Calculations on SrBeAsH in P4/nmm (temperature: 300, grain: 50) with Boltzmann equation in PET-MAD, on a structure that the potential relaxed and DFT didn't yield an average κL at 300 K (MLIP, BTE) of 11.78 W/(m K), a κph at 300 K along the most thermally conductive direction, from the BTE using a machine learning potential (MLP) of 14.78 W/(m K), a lattice contribution to the thermal conductivity at 300 K, minimized over direction (Boltzmann equation, ML interatomic potential) of 5.78 W/(m K), a max/min LTC anisotropy at 300 K (MLIP-BTE) of 2.56, an isotopically pure mean κL at 300 K (MLIP, BTE) of 11.87 W/(m K) and a mode-averaged relative phonon linewidth ⟨Γ/ω⟩ (MLFF + BTE, 300 K) of 1.36 %. With Boltzmann equation in PET-OMat, on a structure that the potential relaxed and DFT didn't, we obtain for Cu3CdFeGaTa2O12 in P-1 (temperature: 300) an average κL at 300 K (MLIP, BTE) of 2.34 W/(m K), a κph at 300 K along the most thermally conductive direction, from the BTE using a machine learning potential (MLP) of 2.60 W/(m K), a lattice contribution to the thermal conductivity at 300 K, minimized over direction (Boltzmann equation, ML interatomic potential) of 2.18 W/(m K), a max/min LTC anisotropy at 300 K (MLIP-BTE) of 1.19, an isotopically pure mean κL at 300 K (MLIP, BTE) of 2.35 W/(m K) and a mode-averaged relative phonon linewidth ⟨Γ/ω⟩ (MLFF + BTE, 300 K) of 3.99 %. Calculations on TlWO4 in C2/c (temperature: 300) with Boltzmann equation in PET-MAD, on a structure that the potential relaxed and DFT didn't yield an average κL at 300 K (MLIP, BTE) of 2.00 W/(m K), a κph at 300 K along the most thermally conductive direction, from the BTE using a machine learning potential (MLP) of 2.77 W/(m K), a lattice contribution to the thermal conductivity at 300 K, minimized over direction (Boltzmann equation, ML interatomic potential) of 1.45 W/(m K), a max/min LTC anisotropy at 300 K (MLIP-BTE) of 1.92, an isotopically pure mean κL at 300 K (MLIP, BTE) of 2.01 W/(m K) and a mode-averaged relative phonon linewidth ⟨Γ/ω⟩ (MLFF + BTE, 300 K) of 2.44 %. With Boltzmann equation in PET-MAD, on a structure that the potential relaxed and DFT didn't, we obtain for ZnPt3O7 in R-3 (temperature: 300) an average κL at 300 K (MLIP, BTE) of 48.55 W/(m K), a κph at 300 K along the most thermally conductive direction, from the BTE using a machine learning potential (MLP) of 67.63 W/(m K), a lattice contribution to the thermal conductivity at 300 K, minimized over direction (Boltzmann equation, ML interatomic potential) of 10.41 W/(m K), a max/min LTC anisotropy at 300 K (MLIP-BTE) of 6.50, an isotopically pure mean κL at 300 K (MLIP, BTE) of 49.69 W/(m K) and a mode-averaged relative phonon linewidth ⟨Γ/ω⟩ (MLFF + BTE, 300 K) of 0.50 %. With Boltzmann equation in PET-MAD, on a structure that the potential relaxed and DFT didn't, we obtain for MgAl2SiP4 in I-42m (temperature: 300) an average κL at 300 K (MLIP, BTE) of 45.87 W/(m K), a κph at 300 K along the most thermally conductive direction, from the BTE using a machine learning potential (MLP) of 46.54 W/(m K), a lattice contribution to the thermal conductivity at 300 K, minimized over direction (Boltzmann equation, ML interatomic potential) of 44.53 W/(m K), a max/min LTC anisotropy at 300 K (MLIP-BTE) of 1.05, an isotopically pure mean κL at 300 K (MLIP, BTE) of 46.83 W/(m K) and a mode-averaged relative phonon linewidth ⟨Γ/ω⟩ (MLFF + BTE, 300 K) of 0.39 %. With Boltzmann equation in PET-MAD, on a structure that the potential relaxed and DFT didn't, we obtain for IrPTe in Pmn21 (temperature: 300) an average κL at 300 K (MLIP, BTE) of 37.72 W/(m K), a κph at 300 K along the most thermally conductive direction, from the BTE using a machine learning potential (MLP) of 44.95 W/(m K), a lattice contribution to the thermal conductivity at 300 K, minimized over direction (Boltzmann equation, ML interatomic potential) of 30.85 W/(m K), a max/min LTC anisotropy at 300 K (MLIP-BTE) of 1.46, an isotopically pure mean κL at 300 K (MLIP, BTE) of 39.89 W/(m K) and a mode-averaged relative phonon linewidth ⟨Γ/ω⟩ (MLFF + BTE, 300 K) of 0.24 %. Calculations on CuCdBeGaTe4 in I-4 (temperature: 300) with Boltzmann equation in PET-MAD, on a structure that the potential relaxed and DFT didn't yield an average κL at 300 K (MLIP, BTE) of 7.33 W/(m K), a κph at 300 K along the most thermally conductive direction, from the BTE using a machine learning potential (MLP) of 7.62 W/(m K), a lattice contribution to the thermal conductivity at 300 K, minimized over direction (Boltzmann equation, ML interatomic potential) of 6.76 W/(m K), a max/min LTC anisotropy at 300 K (MLIP-BTE) of 1.13, an isotopically pure mean κL at 300 K (MLIP, BTE) of 7.49 W/(m K) and a mode-averaged relative phonon linewidth ⟨Γ/ω⟩ (MLFF + BTE, 300 K) of 1.11 %. With Boltzmann equation in PET-MAD, on a structure that the potential relaxed and DFT didn't, we obtain for RbAgIn2Se4 in C2/c (temperature: 300) an average κL at 300 K (MLIP, BTE) of 0.50 W/(m K), a κph at 300 K along the most thermally conductive direction, from the BTE using a machine learning potential (MLP) of 0.62 W/(m K), a lattice contribution to the thermal conductivity at 300 K, minimized over direction (Boltzmann equation, ML interatomic potential) of 0.35 W/(m K), a max/min LTC anisotropy at 300 K (MLIP-BTE) of 1.76, an isotopically pure mean κL at 300 K (MLIP, BTE) of 0.50 W/(m K) and a mode-averaged relative phonon linewidth ⟨Γ/ω⟩ (MLFF + BTE, 300 K) of 3.73 %. Calculations on Ca2Pt3O8 in R-3m (temperature: 300) with Boltzmann equation in PET-MAD, on a structure that the potential relaxed and DFT didn't yield an average κL at 300 K (MLIP, BTE) of 22.00 W/(m K), a κph at 300 K along the most thermally conductive direction, from the BTE using a machine learning potential (MLP) of 26.53 W/(m K), a lattice contribution to the thermal conductivity at 300 K, minimized over direction (Boltzmann equation, ML interatomic potential) of 12.95 W/(m K), a max/min LTC anisotropy at 300 K (MLIP-BTE) of 2.05, an isotopically pure mean κL at 300 K (MLIP, BTE) of 22.22 W/(m K) and a mode-averaged relative phonon linewidth ⟨Γ/ω⟩ (MLFF + BTE, 300 K) of 0.78 %. Calculations on CsSn3Sb3 in Pnma (temperature: 300) with Boltzmann equation in PET-MAD, on a structure that the potential relaxed and DFT didn't yield an average κL at 300 K (MLIP, BTE) of 0.93 W/(m K), a κph at 300 K along the most thermally conductive direction, from the BTE using a machine learning potential (MLP) of 1.96 W/(m K), a lattice contribution to the thermal conductivity at 300 K, minimized over direction (Boltzmann equation, ML interatomic potential) of 0.34 W/(m K), a max/min LTC anisotropy at 300 K (MLIP-BTE) of 5.80, an isotopically pure mean κL at 300 K (MLIP, BTE) of 0.94 W/(m K) and a mode-averaged relative phonon linewidth ⟨Γ/ω⟩ (MLFF + BTE, 300 K) of 1.51 %. With Boltzmann equation in PET-MAD, on a structure that the potential relaxed and DFT didn't, we obtain for NaAcO2 in P21/c (temperature: 300) an average κL at 300 K (MLIP, BTE) of 1.14 W/(m K), a κph at 300 K along the most thermally conductive direction, from the BTE using a machine learning potential (MLP) of 1.34 W/(m K), a lattice contribution to the thermal conductivity at 300 K, minimized over direction (Boltzmann equation, ML interatomic potential) of 0.91 W/(m K), a max/min LTC anisotropy at 300 K (MLIP-BTE) of 1.47, an isotopically pure mean κL at 300 K (MLIP, BTE) of 1.14 W/(m K) and a mode-averaged relative phonon linewidth ⟨Γ/ω⟩ (MLFF + BTE, 300 K) of 7.90 %. With Boltzmann equation in PET-MAD, on a structure that the potential relaxed and DFT didn't, we obtain for Ga2Se5 in C2 (temperature: 300) an average κL at 300 K (MLIP, BTE) of 3.23 W/(m K), a κph at 300 K along the most thermally conductive direction, from the BTE using a machine learning potential (MLP) of 7.48 W/(m K), a lattice contribution to the thermal conductivity at 300 K, minimized over direction (Boltzmann equation, ML interatomic potential) of 0.37 W/(m K), a max/min LTC anisotropy at 300 K (MLIP-BTE) of 20.15, an isotopically pure mean κL at 300 K (MLIP, BTE) of 3.28 W/(m K) and a mode-averaged relative phonon linewidth ⟨Γ/ω⟩ (MLFF + BTE, 300 K) of 1.79 %. With Boltzmann equation in PET-MAD, on a structure that the potential relaxed and DFT didn't, we obtain for TlVW2Se6 in P-62m (temperature: 300) an average κL at 300 K (MLIP, BTE) of 5.05 W/(m K), a κph at 300 K along the most thermally conductive direction, from the BTE using a machine learning potential (MLP) of 7.26 W/(m K), a lattice contribution to the thermal conductivity at 300 K, minimized over direction (Boltzmann equation, ML interatomic potential) of 0.63 W/(m K), a max/min LTC anisotropy at 300 K (MLIP-BTE) of 11.54, an isotopically pure mean κL at 300 K (MLIP, BTE) of 5.29 W/(m K) and a mode-averaged relative phonon linewidth ⟨Γ/ω⟩ (MLFF + BTE, 300 K) of 0.80 %. With Boltzmann equation in PET-MAD, on a structure that the potential relaxed and DFT didn't, we obtain for ThOs4As10P2 in C2/m (temperature: 300) an average κL at 300 K (MLIP, BTE) of 3.37 W/(m K), a κph at 300 K along the most thermally conductive direction, from the BTE using a machine learning potential (MLP) of 3.51 W/(m K), a lattice contribution to the thermal conductivity at 300 K, minimized over direction (Boltzmann equation, ML interatomic potential) of 3.22 W/(m K), a max/min LTC anisotropy at 300 K (MLIP-BTE) of 1.09, an isotopically pure mean κL at 300 K (MLIP, BTE) of 3.38 W/(m K) and a mode-averaged relative phonon linewidth ⟨Γ/ω⟩ (MLFF + BTE, 300 K) of 1.23 %. Calculations on Si3P4 in C2/m (temperature: 300) with Boltzmann equation in PET-MAD, on a structure that the potential relaxed and DFT didn't yield an average κL at 300 K (MLIP, BTE) of 30.93 W/(m K), a κph at 300 K along the most thermally conductive direction, from the BTE using a machine learning potential (MLP) of 59.10 W/(m K), a lattice contribution to the thermal conductivity at 300 K, minimized over direction (Boltzmann equation, ML interatomic potential) of 6.05 W/(m K), a max/min LTC anisotropy at 300 K (MLIP-BTE) of 9.77, an isotopically pure mean κL at 300 K (MLIP, BTE) of 31.25 W/(m K) and a mode-averaged relative phonon linewidth ⟨Γ/ω⟩ (MLFF + BTE, 300 K) of 0.60 %. With Boltzmann equation in PET-MAD, on a structure that the potential relaxed and DFT didn't, we obtain for LaZnSbO in P4/nmm (temperature: 300) an average κL at 300 K (MLIP, BTE) of 2.96 W/(m K), a κph at 300 K along the most thermally conductive direction, from the BTE using a machine learning potential (MLP) of 3.79 W/(m K), a lattice contribution to the thermal conductivity at 300 K, minimized over direction (Boltzmann equation, ML interatomic potential) of 1.30 W/(m K), a max/min LTC anisotropy at 300 K (MLIP-BTE) of 2.93, an isotopically pure mean κL at 300 K (MLIP, BTE) of 2.97 W/(m K) and a mode-averaged relative phonon linewidth ⟨Γ/ω⟩ (MLFF + BTE, 300 K) of 2.87 %. With Boltzmann equation in PET-MAD, on a structure that the potential relaxed and DFT didn't, we obtain for AcMoN3 in R3c (temperature: 300) an average κL at 300 K (MLIP, BTE) of 5.29 W/(m K), a κph at 300 K along the most thermally conductive direction, from the BTE using a machine learning potential (MLP) of 5.50 W/(m K), a lattice contribution to the thermal conductivity at 300 K, minimized over direction (Boltzmann equation, ML interatomic potential) of 4.86 W/(m K), a max/min LTC anisotropy at 300 K (MLIP-BTE) of 1.13, an isotopically pure mean κL at 300 K (MLIP, BTE) of 5.31 W/(m K) and a mode-averaged relative phonon linewidth ⟨Γ/ω⟩ (MLFF + BTE, 300 K) of 2.49 %. With Boltzmann equation in PET-MAD, on a structure that the potential relaxed and DFT didn't, we obtain for TlCuCdSiS4 in P31 (temperature: 300) an average κL at 300 K (MLIP, BTE) of 0.68 W/(m K), a κph at 300 K along the most thermally conductive direction, from the BTE using a machine learning potential (MLP) of 0.75 W/(m K), a lattice contribution to the thermal conductivity at 300 K, minimized over direction (Boltzmann equation, ML interatomic potential) of 0.65 W/(m K), a max/min LTC anisotropy at 300 K (MLIP-BTE) of 1.16, an isotopically pure mean κL at 300 K (MLIP, BTE) of 0.69 W/(m K) and a mode-averaged relative phonon linewidth ⟨Γ/ω⟩ (MLFF + BTE, 300 K) of 6.23 %. With Boltzmann equation in PET-MAD, on a structure that the potential relaxed and DFT didn't, we obtain for HgZn2Be7Te10 in P-4m2 (temperature: 300) an average κL at 300 K (MLIP, BTE) of 7.30 W/(m K), a κph at 300 K along the most thermally conductive direction, from the BTE using a machine learning potential (MLP) of 9.45 W/(m K), a lattice contribution to the thermal conductivity at 300 K, minimized over direction (Boltzmann equation, ML interatomic potential) of 3.01 W/(m K), a max/min LTC anisotropy at 300 K (MLIP-BTE) of 3.14, an isotopically pure mean κL at 300 K (MLIP, BTE) of 8.31 W/(m K) and a mode-averaged relative phonon linewidth ⟨Γ/ω⟩ (MLFF + BTE, 300 K) of 1.03 %. Calculations on WSe2 in P63/mmc (temperature: 300) with Boltzmann equation in PET-MAD, on a structure that the potential relaxed and DFT didn't yield an average κL at 300 K (MLIP, BTE) of 39.82 W/(m K), an isotopically pure mean κL at 300 K (MLIP, BTE) of 43.34 W/(m K), a mode-averaged relative phonon linewidth ⟨Γ/ω⟩ (MLFF + BTE, 300 K) of 0.29 %, a proportion of lattice thermal conductivity due to interband phonon tunnelling at 300 K (Boltzmann transport, machine-learned interatomic potential) of 0.04 %, a four-phonon scattering fraction for heat-carrying phonons at 300 K (BTE, MLIP) of 2.1 % and a phonon MFP at 50% of cumulative κL at 300 K from the Boltzmann transport equation with an MLIP of 159.4 nm. In experiments on WSe2 (phase not stated), the thermal conductivity is 0.05 W/(m K) (along c, record low value, not typical of bulk crystal). Calculations on VSbO4 in P-4 (temperature: 300, grain: 50) with Boltzmann equation in PET-OMat, on a structure that the potential relaxed and DFT didn't yield an average κL at 300 K (MLIP, BTE) of 13.14 W/(m K), a κph at 300 K along the most thermally conductive direction, from the BTE using a machine learning potential (MLP) of 14.72 W/(m K), a lattice contribution to the thermal conductivity at 300 K, minimized over direction (Boltzmann equation, ML interatomic potential) of 12.36 W/(m K), a max/min LTC anisotropy at 300 K (MLIP-BTE) of 1.19, an isotopically pure mean κL at 300 K (MLIP, BTE) of 13.18 W/(m K) and a mode-averaged relative phonon linewidth ⟨Γ/ω⟩ (MLFF + BTE, 300 K) of 0.94 %. With Boltzmann equation in PET-MAD, on a structure that the potential relaxed and DFT didn't, we obtain for KMgF3 in Pm-3m (temperature: 300) an average κL at 300 K (MLIP, BTE) of 7.95 W/(m K), a κph at 300 K along the most thermally conductive direction, from the BTE using a machine learning potential (MLP) of 7.95 W/(m K), a lattice contribution to the thermal conductivity at 300 K, minimized over direction (Boltzmann equation, ML interatomic potential) of 7.95 W/(m K), a max/min LTC anisotropy at 300 K (MLIP-BTE) of 1.00, an isotopically pure mean κL at 300 K (MLIP, BTE) of 8.02 W/(m K) and a mode-averaged relative phonon linewidth ⟨Γ/ω⟩ (MLFF + BTE, 300 K) of 2.00 %. As measured, it has a thermal conductivity of 10 W/(m K) (295 K). With Boltzmann equation in PET-MAD, on a structure that the potential relaxed and DFT didn't, we obtain for V2O5 in C2/m (temperature: 300) an average κL at 300 K (MLIP, BTE) of 4.72 W/(m K), a κph at 300 K along the most thermally conductive direction, from the BTE using a machine learning potential (MLP) of 8.05 W/(m K), a lattice contribution to the thermal conductivity at 300 K, minimized over direction (Boltzmann equation, ML interatomic potential) of 1.84 W/(m K), a max/min LTC anisotropy at 300 K (MLIP-BTE) of 4.37, an isotopically pure mean κL at 300 K (MLIP, BTE) of 4.73 W/(m K) and a mode-averaged relative phonon linewidth ⟨Γ/ω⟩ (MLFF + BTE, 300 K) of 3.63 %. Experimentally, V2O5 (Pmmn) has a thermal conductivity of 4.4 W/(m K) (298 K). With Boltzmann equation in PET-MAD, on a structure that the potential relaxed and DFT didn't, we obtain for MgO (temperature: 300) an average κL at 300 K (MLIP, BTE) of 54.26 W/(m K), a κph at 300 K along the most thermally conductive direction, from the BTE using a machine learning potential (MLP) of 54.26 W/(m K), a lattice contribution to the thermal conductivity at 300 K, minimized over direction (Boltzmann equation, ML interatomic potential) of 54.26 W/(m K), a max/min LTC anisotropy at 300 K (MLIP-BTE) of 1.00, an isotopically pure mean κL at 300 K (MLIP, BTE) of 63.12 W/(m K) and a mode-averaged relative phonon linewidth ⟨Γ/ω⟩ (MLFF + BTE, 300 K) of 0.71 %. Experiment gives it a thermal conductivity of 36 W/(m K) (cubic).